barium calcium fluoride (BaCaF4) (space group R-3m, No. 166), (11-20) face, 10.3 Å film
functional: PW91
ionization energy: 6.38 eV

BiSbSeTe2, sheet
functional: DFT (r2SCAN)
remark: doubtful
ionization energy: 5.26 eV

boron nitride, neutral vacancy on the B sublattice in a sheet, 32-atom cell
functional: DFT (r2SCAN)
ionization energy: 6.01 eV

MgZn3S4 (space group Pmn21), (100) surface, 5.7 Å film
functional: PBE+D3(BJ)
ionization energy: 6.02 eV

Pb5SeTe4 (11-20) (space group R-3m, No. 166), 4.5 Å film
functional: DFT-PBEsol
ionization energy: 4.71 eV

Ge3Si (11-20) (space group P3m1, No. 156), 9.9 Å film, hydrogen-capped
functional: hybrid DFT (HSE06)
ionization energy: 4.92 eV

potassium yttrium sulfide (KYS2) (space group R-3m, No. 166), (11-20) face, 10.1 Å film
functional: revPBE
ionization energy: 4.34 eV

LiNbO3-type lithium tantalate (11-20), 5.1 Å film
functional: PBE0@PBE
ionization energy: 7.90 eV

copper germanium selenide (010) (space group Cc, No. 9), 17.9 Å film
functional: DFT (r2SCAN)
ionization energy: 4.90 eV

CuPt-ordered InGaP2 (space group R3m), (11-20) surface, 8.0 Å film
functional: DFT (LDA)
ionization energy: 5.51 eV

In2NAs (11-20) (space group P3m1, No. 156), 7.7 Å film
functional: PBEsol+D3(BJ)
ionization energy: 4.93 eV

hafnium zirconium sulfide (HfZrS4) (space group I-4m2, No. 119), (100) face, 5.1 Å film
functional: SCAN
ionization energy: 6.53 eV

BaCdPF (100) (space group P4/nmm, No. 129), 13.1 Å film
functional: r2SCAN+D3(BJ)
ionization energy: 3.69 eV

In2PSb (11-20) (space group R3m, No. 160), 4.4 Å film
functional: DFT-PBEsol
ionization energy: 5.09 eV

4H-silicon carbide (10-10), 10.7 Å film, hydrogen-capped
functional: LAK
ionization energy: 5.26 eV

InAl4P3As2 (010) (space group Cm, No. 8), 6.0 Å film
functional: hybrid DFT (HSE06)
ionization energy: 5.88 eV

MgHgI4 (space group P21/m), sheet, 2 layers
functional: DFT (LDA)
ionization energy: 6.11 eV

half-Heusler TiPtGe (110), 10.4 Å film
functional: WC
ionization energy: 4.31 eV

Cd5STe4 (11-20) (space group R3m, No. 160), 6.8 Å film
functional: PBE+D3
ionization energy: 5.23 eV

strontium titanium nickel antimonide (SrTiNi2Sb2) (space group R3m, No. 160), (11-20) face, 6.5 Å film
functional: DFT (LDA)
ionization energy: 3.69 eV

Sc4SeTe5 (space group Cm, No. 8), 2D sheet, 1 layer
functional: rev-vdW-DF2
ionization energy: 5.53 eV

α-germanium selenide, 2D sheet, 2 layers
functional: DFT (r2SCAN)
ionization energy: 4.70 eV
experimental value: GeSe (orthorhombic (GeS-type, Pnma)): ionisation energy = 5.47 eV (photoemission)

titanium dioxide (10-11) (space group P3_121, No. 152), 3.9 Å film
functional: WC
ionization energy: 7.48 eV
experimental value: TiO2 (anatase, I41/amd): ionisation energy = 7.3 eV (valence band maximum relative to vacuum)

perovskite BaZrS3 (space group Pnma), (100) surface, 3.5 Å film
functional: HSE06@PBE
ionization energy: 5.37 eV

CdHgSSe (11-20) (space group R3m, No. 160), 8.4 Å film
functional: DFT (LDA)
ionization energy: 5.74 eV

YAl3N4 (space group C2/m), (100) surface, 19.8 Å film
functional: SCAN
ionization energy: 3.74 eV

hafnium diselenide (space group P6_3/mmc, No. 194), 2D sheet, 3 layers
functional: DFT (LDA)
ionization energy: 6.09 eV

antimony telluride (space group Pnma, No. 62), 2D sheet, 2 layers
functional: PBE+D3(BJ)
ionization energy: 4.59 eV

CaFCl, 2D sheet
functional: PBE+D3
remark: doubtful
ionization energy: 6.32 eV

tin (0001) (space group P6_3/mmc, No. 194), 3.8 Å film, hydrogen-capped
functional: DFT (LDA)
ionization energy: 4.97 eV

CuPt-ordered GaAlAs2 (11-20), 12.1 Å film
functional: DFT-PBEsol
ionization energy: 5.15 eV

barium calcium fluoride (BaCa2F6) (space group P-3m1, No. 164), (10-10) face, 3.5 Å film
functional: DFT-PBEsol
ionization energy: 7.90 eV